At the r²SCAN level, TiRhAs (F-43m) shows a cell volume per atom of 17 A^3/atom. Experimentally, TiRhAs (Pnma) has a volume of 14.88 Å³/atom (diffraction).